DFT results

orthorhombic B2AlAs3 (Imm2, no. 44) was studied in vdW-DF, where its bulk modulus B equals 89 GPa.

Within GGA-PBEsol, trigonal Zn8S7Se (P3m1, no. 156) (at a pressure of 10 GPa) is found to have an atomic volume of 17.7 Å³/atom.

trigonal CdGe2SiTe5 (P3m1, no. 156) (-1.6% (0001) biaxial strain) was studied in rev-vdW-DF2, where its (0001) out-of-plane strain equals 2.905 %.

Within HSE06@PBE, a nanosheet of SnSb2S2Te2 (isotropic in-plane strain of +1%) is found to have a computed direct band gap of 0.624 eV.

hexagonal AlBNAs (P-6m2, no. 187) (+0.5% (0001) biaxial strain) was studied in PBE+D3(BJ), where its a-axis lattice constant equals 3.273 Å, its c equals 6.606 Å, its density equals 3.434 g/cm3, its average nearest-neighbor distance equals 1.890 Å, its shortest Al nearest-neighbour distance equals 1.890 Å and its longest Al bond length in the first coordination shell equals 1.890 Å.

cubic perovskite PbSnO3 (Pm-3m) was studied in HSEsol, where its computed direct band gap equals 4.250 eV. In the lab, PbSnO3 (Fd-3m) shows a band gap of 2.8 eV (powder, UV-vis diffuse reflectance).

trigonal Mg3CdS3Te (P3m1, no. 156) (-1% (0001) biaxial strain) was studied in GGA-PBEsol, where its hole conductivity effective mass (directional harmonic mean) equals 0.436 m_0, its E(ε) − E(0) equals 1.415 meV atom⁻¹ and its average in-plane stress (tensile positive) equals -0.845 GPa.

Within GGA-PBE, orthorhombic Al10Fe2Sc (Cmcm, no. 63) is found to have a formation energy of -0.33 eV atom⁻¹.